{"compound": "Sr2SnO4 (strontium orthostannate)", "space_group": "I4/mmm", "system": "in the Sr2TiO4 lattice", "method": "CHGNet 0.3.0 (machine-learned potential)", "lowest q = 0 optical phonon frequency ν_opt (minus sign if imaginary) [cm⁻¹]": 106.6}
{"compound": "rutile titania", "method": "B3LYP", "calculated E_g [eV]": 3.66, "expt.": "band gap 3.0 eV (rutile, direct)"}
{"compound": "HfV2W3", "space_group": "Cmmm", "method": "PBE", "density of states within about 0.2 eV of the Fermi energy [states/eV per atom]": 0.948}
{"compound": "ordered In0.5Al0.5N", "space_group": "P3m1", "method": "LDA", "energy relative to the P-6m2 phase [meV per atom]": -260.0}
{"compound": "L12 LaPd3", "method": "PBEsol", "atomic volume [Å3/atom]": 18.0, "expt.": "volume 18.89 Å³/atom (diffraction)"}
{"compound": "Sr3TiMoO7", "space_group": "I4mm", "system": "+1% biaxial strain parallel to (100)", "method": "PET-OMat-S (machine-learned potential)", "strain energy per atom [meV per atom]": 1.991, "average in-plane stress (tensile positive) [GPa]": 2.317}
{"compound": "TaWS4", "space_group": "P-6m2", "system": "+0.5% biaxial strain in the (0001) plane", "method": "LDA", "density of states within about 0.2 eV of the Fermi energy [states/eV per atom]": 0.392}
{"compound": "rock-salt strontium sulphide", "space_group": "Fm-3m", "system": "external pressure of 3 GPa", "method": "TPSS", "calculated E_g [eV]": 2.50, "expt.": "SrS (Fm-3m) at ambient pressure: band gap 4.32 eV (an indirect gap, at an unstated temperature)"}
{"compound": "wurtzite magnesium telluride", "method": "GW (G0W0 from PBEsol)", "calculated smallest direct gap [eV]": 3.483, "expt.": "band gap 3.49 eV (β, wurtzite, direct)"}
{"compound": "ordered Sn0.5Ge0.5ZrO4", "space_group": "Pmm2", "method": "PBEsol", "volumetric mass density [g/cm3]": 6.348, "average nearest-neighbor distance [angstrom]": 2.003, "unit-cell parameter a [angstrom]": 3.487, "unit cell dimension b [angstrom]": 3.534, "c lattice constant [angstrom]": 10.65, "⟨d⟩ from the Sn site to its 4 NNs [angstrom]": 2.020}
{"compound": "BiSc2InN4", "space_group": "P4/mmm", "method": "SevenNet-0 (machine-learned potential)", "B_0 [GPa]": 176}
{"compound": "3R-MoSSe", "system": "external pressure of 3 GPa", "method": "GW (G0W0 from PBE)", "calculated E_g [eV]": 0.85, "expt.": "MoSSe (P3m1): optical gap 1.78 eV (film, 1 layer, 0 K, photoluminescence of the neutral exciton)"}
{"compound": "spinel GeNi2O4", "method": "WC", "maximum local spin moment [μB]": 1.568, "expt.": "ordered moment 2.2 μB (cubic, for Ni, 4.2 K)"}
{"compound": "CaCu2O2", "space_group": "I4_1/amd", "system": "uniaxially strained by +0.8% along [110]", "method": "MACE-MPA-0 (machine-learned potential)", "atomic volume [Å3/atom]": 13.6}
{"compound": "alpha-titanium sesquioxide", "method": "r²SCAN+rVV10", "remark": "doubtful", "density of states within about 0.2 eV of the Fermi energy [states/eV per atom]": 0.366}
{"compound": "rutile-type ferrous fluoride", "system": "(001) plane strained biaxially by +2%, remaining dimensions unchanged", "method": "MACE-MPA-0 (machine-learned potential)", "strain energy per atom [meV per atom]": 5.946, "average in-plane stress (tensile positive) [GPa]": 3.389}